Computed values

Crystal, Space group, System, Functional, Remark, Result, experimental value
Pb5SSe2Te2, Immm, "(010) facet, thickness t = 9.3 Å", WC, -, conduction band minimum below the vacuum level 3.8 eV, -
CaLa4Au5, P4/mmm, "(110) surface, 10.4 Å film", r2SCAN, -, average nearest-neighbor distance 3.068 Å; slab thickness between the outermost nuclei 8.248 Å; shortest interatomic distance d_min 3.041 Å, -
ordered chalcopyrite zinc tin phosphide, -, "substitutional silicon on the phosphorus site, 1 out of 16", HSE06, "doubtful: the moment doesn't fit the electron count, so bands are partly filled on this k-mesh", calculated widest DOS gap near the Fermi level EF 1.028 eV; calculated HOMO-LUMO energy gap ΔEHL 0.000 eV; total spin moment ms of the cell 0.750 μB; maximum site-projected spin moment 0.130 μB, "undoped ZnSnP2 (chalcopyrite, I-42d): band gap 1.6 eV"
Y6RuGa2, P-62m, -, SevenNet-l3i5 (machine-learned potential), -, Voigt–Reuss–Hill shear modulus 13.38 GPa; modulus of elasticity (Hill average) 37.52 GPa; elastic constant C11 78.07 GPa; elastic constant C12 51.24 GPa; elastic constant C13 59.36 GPa; elastic constant C33 80.23 GPa, -